First-principles data

Compound & Symmetry & System & Method & Remark & Volume per atom [Å³/atom] & lab value \\
\hline
Pb5Se4Te & R-3m & at 2 GPa & HSE06 & - & 29.2 & - \\
Al3AsSb2 & Imm2 & - & r2SCAN & - & 27.1 & - \\
CdI2-type SiS2 & P-3m1 & +1% uniaxial strain along [11-20] & r²SCAN+D3(BJ) & - & 18.2 & unstrained SiS2 (I-42d): volume = 21.34 Å³/atom (diffraction) \\
LaYGa2 & P4/mmm & - & HISS & - & 24.7 & - \\
Ga₂AlAsS₃ & Cm, #8 & - & PBEsol & - & 22.2 & - \\
Ba₂Cd₂Au₄ZnHg & C222, #21 & - & PBEsol & - & 24.2 & - \\
CuZn₂GaS₄ & I4̄2m, #121 & - & AM05 & - & 18.9 & volume = 19.03 Å³/atom (299 K, diffraction) \\
YPt₄In & F4̄3m, #216 & - & LDA & - & 17.6 & - \\
CaNiGeSi₂ & I4mm, #107 & - & MS2 & - & 16.5 & - \\
Hf₂NbSe₂Te₄ & P3m1, #156 & uniaxial [112̄0] strain of +1.5% & r²SCAN+D3(BJ)-ATM & - & 28.0 & - \\
Au₂Cd & Immm, #71 & - & optB88-vdW & - & 19.1 & - \\
Sc₄AlGa₃ & Cm, #8 & at 20 gigapascals & PET-OMAD-S (machine-learned potential) & - & 15.8 & - \\
SiC & P6̄m2, #187 & - & r2SCAN & - & 9.0 & SiC (R3m): volume = 10.34 Å³/atom (diffraction) \\
TaGeSi & F222, #22 & - & LAK & - & 15.8 & - \\
Cu & - & - & AM05 & - & 11.3 & volume = 11.60 Å³/atom (diffraction) \\
Sb₃AlN₃P & P3m1, #156 & - & PBE0 & - & 18.7 & - \\
Cu5Ga & Cmmm & - & r²SCAN+D3(BJ)-ATM & - & 11.8 & - \\
HfPt₂S₆ & C2/m, #12 & - & r²SCAN+D3(BJ) & - & 20.5 & - \\
Cd2HgSe2S & Cm & - & Stillinger-Weber (force field) & - & 26.8 & - \\
Be2Zn2TeSe3 & Pm & -2% biaxial strain in the (100) plane & HSE12 & - & 20.6 & - \\
Sr2SnO4 & Pbam & - & MACE-MPA-0 (machine-learned potential) & - & 15.3 & - \\
hexagonal LiIO₃ & - & at 2.5 gigapascals & PET-MAD-S 1.6+D3(BJ) (machine-learned potential) & - & 12.1 & LiIO3 (P63) at ambient pressure: volume = 13.44 Å³/atom (diffraction) \\
Ag₂AsS₃ & Imm2, #44 & -1.5% biaxial strain parallel to (100) & TM & doubtful: it relaxed to a cell whose proportions differ from the given one's by over 8% & 21.2 & - \\
La₂SnSe & P4/mmm, #123 & - & HSE06 & - & 32.0 & - \\